First-principles data

hexagonal TaTe₂ (tantalum ditelluride) in #194 was studied in PBE+D3(BJ), where its lattice parameter a equals 3.638 Å, its cell length c equals 13.12 Å, its ρ equals 9.630 g/cm3, its average nearest-neighbor distance equals 2.782 Å and its average layer spacing d_avg equals 6.561 Å. When TaTe2 (monoclinic, C2/m) is measured, the density is 9.4 g/cm³ (298 K).

Within GGA-PBE, a 2D sheet of monoclinic WMoSTe₃ in #12 (N = 2 layers) is found to have an electron affinity χ of 4.08 eV.

tetragonal NbTe₄ (niobium tetratelluride) in #124 was studied in r²SCAN, where its volume equals 30.2 Å³ per atom. Measurements on it find a volume of 27.67 Å³/atom (diffraction).

Within GGA-PBEsol, a (110) film of CoSi2 (about 10 Å thick) is found to have a lattice parameter a of 3.810 Å, a b-axis lattice constant of 5.078 Å, an average nearest-neighbor distance of 2.270 Å and a thickness between the outermost atoms of 7.843 Å.

B1 chromium nitride(110) surface (film 4.3 angstroms in thickness) was studied in WC (remark: not the ground state), where its density of states within about 0.2 eV of the Fermi energy equals 0.735 states/eV per atom, its spin polarization near the Fermi level equals 55.73 % and its max. atomic spin moment ms equals 2.464 μ_B.

A neutral Ge interstitial in alpha-quartz GeO2 in P3121 (27-atom cell) was studied in GGA-PBE, where its greatest distance moved by any host atom equals 2.004 Å.

A substitutional cobalt impurity at the nickel site (site 2 of 3) in monoclinic Ni₃PtSi₄ in #6 (1 out of 12) was studied in optB88-vdW (remark: doubtful: it includes the strain energy of another functional's geometry), where its ΔE_sub equals -0.28 eV.

Within rev-vdW-DF2, a 2D sheet of trigonal TiAsCl in #156 (N = 3 layers) is found to have a calculated band gap Eg of 0.47 eV.

Within LDA (VWN), a 2D sheet of rhombohedral MnBi₂Te₄ in #166 (N = 2 layers) is found to have a magnetic moment of 0.71 Bohr magnetons per atom.

orthorhombic Nb₂AsP(010) surface in #44 (film 8.6 angstroms in thickness) was studied in GGA-PBE, where its average nearest-neighbor distance equals 2.527 Å, its slab thickness between the outermost nuclei equals 7.083 Å and its shortest interatomic distance d_min equals 2.467 Å.

monoclinic Ag₄SeTe(010) surface in #7 (film 8.7 angstroms in thickness) was studied in PBEsol+D3(BJ), where its electron affinity χ equals 4.32 eV.

A neutral molybdenum-on-tungsten antisite defect in hexagonal WMoTe₄ in #187 (pure-element reservoirs, 24-atom supercell) was studied in SevenNet-0 (machine-learned potential) (remark: doubtful: it includes the strain energy of another functional's geometry), where its ΔEf equals -0.53 eV.